Simulation summary

| Compound | Symmetry | Case | expt. | Theory | Remark | Cell volume per atom [Å³/atom] |
|---|---|---|---|---|---|---|
| AlGaIn4N6 | Cm | +2% uniaxial strain along [001] | - | revPBE | - | 14.9 |
| fluorite-type AuGa2 | - | - | volume = 18.57 Å³/atom (diffraction) | PBEsol | - | 18.8 |
| Pb2P2S7 | C2 | - | - | PET-OMat-S (machine-learned potential) | doubtful: it relaxed to a cell whose proportions differ from the given one's by over 8% | 27.6 |
| zinc-blende GaN | - | -2.4% biaxial strain in the (110) plane | unstrained GaN (P63mc): volume = 11.52 Å³/atom (diffraction) | PW91 | - | 11.7 |
| Co2IrSi6 | P-3m1 | - | - | LDA | - | 13.1 |
| MnO4Rh2 | Fd-3m | +2.4% biaxial strain in the (001) plane | - | CHGNet 0.3.0 (machine-learned potential) | - | 12.0 |
| AlInS3 | P6_3/mmc | +1% uniaxial strain along [11-20] | - | LDA | - | 20.0 |
| ordered Mg0.25Zn0.75O | P3m1 | +0.5% biaxial strain in the (0001) plane | - | rigid-ion Morse (force field) | - | 11.8 |